DFT results

Compound & Space group & Case & Functional & Remark & Result & observed \\
\hline
AgAs2BiSe6 & - & two-dimensional (2D) nanosheet, fixed AgP2BiSe6 cell & DFT (PBEsol) & doubtful & electron affinity (EA) 4.87 eV & - \\
F6PtZn & P-31c, No. 163 & - & r2SCAN meta-GGA & - & average volume per atom 12.1 Å^3/atom & F6PtZn (R-3): volume 12.37 Å³/atom (diffraction) \\